Computed values

According to r²SCAN, the magnesium indium fluoride MgInF5 (space group #15) has an a-axis length of 8.654 Å, a b-axis length of 6.370 Å, a lattice parameter c of 7.268 Å, a volumetric mass density of 4.261 g/cm3, a nearest-neighbor distance averaged over all atoms of 1.971 Å and a cell angle beta (conventional cell) of 114.4 deg.

According to LDA (VWN), intermetallic TiCo (space group #221) (-1% equibiaxial strain in (110)) has a net magnetization of 0.00 μ_B/atom.

According to LDA, intermetallic HfCuSn (space group #186) (remark: doubtful: it includes the strain energy of another functional's geometry) has a ΔE_f of -0.29 eV atom⁻¹.

According to SCAN, ordered Sn0.25Ge0.75 (space group #115) (remark: doubtful: it includes the strain energy of another functional's geometry) has a ΔE_f of 0.05 eV atom⁻¹.

At the r²SCAN level, the tin platinum sulfide SnPtS4 (space group #74) shows a volumetric mass density of 5.501 g/cm3, a nearest-neighbor distance averaged over all atoms of 2.426 Å, an a-axis length of 7.146 Å, a b-axis length of 7.352 Å, a lattice parameter c of 10.16 Å and a ⟨d_NN⟩ (S site, 3-fold coordination) of 2.484 Å.

According to r²SCAN, the yttrium palladium platinum silicide Y2Pd5PtSi (space group #8) has a computed band gap of 0.00 eV.

At the rev-vdW-DF2 level, TiSTe (space group #166) shows an electronic density of states near the Fermi level (within about 0.2 eV) of 0.458 states/eV per atom.

According to PET-OMat-S (machine-learned potential), intermetallic La3Ru2Pb3 (space group #12) has a ΔE_f of -0.41 eV atom⁻¹.

According to r²SCAN, Y2Cu2O5 (space group P42/m) has a lowest zone-centre optic mode frequency (negative when imaginary) of 103.7 cm⁻¹.

At the HSE level, ordered Hf2Pt2Al0.5In0.5Sb (space group #82) shows an onset of the high-absorption region (α ≥ 10/μm) of 2.280 eV, a R(589 nm) of 40.53 %, a refractive index at 589 nm of 4.486, an imaginary part of the refractive index at 589 nm of 0.279, a refractive index at 193 nm of 2.173 and an imaginary part of the refractive index at 193 nm of 1.891.

At the r²SCAN level, Sr2Rh2GeSi (space group P4mm) (-2% biaxial strain in the (001) plane) (remark: doubtful) shows a ΔE vs. the undeformed cell of 8.917 meV atom⁻¹.

At the rVV10 level, C8H16N2O8S2 (space group P-1) (-1% uniaxial strain along [001]) shows a ΔE vs. the undeformed cell of 0.050 meV atom⁻¹ and a σ (uniaxial, tension positive) of -0.122 GPa.

According to GGA-PBEsol, SnS2 (space group Fd-3m) (+2.4% shear strain between [001] and [110]) has an effective mass of electrons of 0.39 m0.

According to r2SCAN+rVV10+SOC, intermetallic RhNiPt2Al4 (space group #44) (under uniaxial strain of -2.4% in the [010] direction) has a computed band gap of 0.00 eV.

At the SevenNet-0 (machine-learned potential) level, intermetallic MnAu3Cd (space group #11) shows a lowest zone-centre optic mode frequency (negative when imaginary) of 33.86 cm⁻¹.

At the SCAN level, CaCdMo2O8 (space group I-4) shows a computed band gap of 3.05 eV.

According to r2SCAN+rVV10, C2N2O6S2 (space group #15) (3 GPa) has a computed band gap of 4.07 eV.

According to revTPSS, the lithium tungsten oxide Li4WO5 (space group #79) has a computed band gap of 3.51 eV. Experimentally, Li4WO5 (P-1) has an optical gap of 4.12 eV (powder, absorption onset in UV-Vis diffuse reflectance).

According to r²SCAN, cubic perovskite CsMgF3 (starting from the I4/mcm structure) has an atomic volume of 14.8 A^3/atom.

At the PET-OMat-S (machine-learned potential) level, MgMnTeO6 (space group P312) (remark: not the ground state) shows an atomic volume of 11.2 A^3/atom.

According to rev-vdW-DF2, the manganese platinum sulfide MnPtS4 (space group #12) has an atomic volume of 17.8 A^3/atom.

According to SevenNet-l3i5 (machine-learned potential), intermetallic TaNb6Co6 (space group #166) has a ΔE_f of -0.21 eV atom⁻¹.

At the GGA-PBEsol level, intermetallic Ti12FeCo3 (space group #12) shows an atomic volume of 14.3 A^3/atom.

At the r²SCAN level, ordered Hf0.5Zr0.25Ti0.25O2 (space group #6) (under uniaxial strain of +1% in the [001] direction) shows a directional harmonic mean hole mass ⟨1/m_h*⟩⁻¹ of 2.847 m0.

At the PET-OMat-S (machine-learned potential) level, MgNi5Sn (space group P4/mmm) shows a compression modulus of 130 GPa.

At the PET-OMat-S (machine-learned potential) level, the silver scandium sulfide AgScS2 (space group #156) shows a ΔE_f of -1.22 eV atom⁻¹.

At the GGA-PBEsol level, MgGeN2 (space group #166) (remark: doubtful: the gap is so narrow that the bands may be inverted) shows an effective mass of electrons of 0.17 m0.

At the MACE-MPA-0 (machine-learned potential) level, ordered Sn0.2Ge0.8Se (space group #12) (under uniaxial strain of -1% in the [100] direction) shows an atomic volume of 23.5 A^3/atom.

At the r²SCAN level, Mg4Pt2GaSn (space group P-6m2) (+1% uniaxial strain along [1-100]) shows an atomic volume of 18.7 A^3/atom.

At the AM05 level, intermetallic Pt4Cu5Al3 (space group #156) shows an electronic density of states near the Fermi level (within about 0.4 eV) of 0.334 states/eV per atom.

At the rev-vdW-DF2 level, ScSb3Se4TeS (space group Pm) (remark: doubtful: the gap is so narrow that the bands may be inverted) shows a directional harmonic mean hole mass ⟨1/m_h*⟩⁻¹ of 0.177 m0.

At the r²SCAN level, the potassium praseodymium sulfide KPrS2 (space group #166) shows a net magnetization of 0.50 μ_B/atom.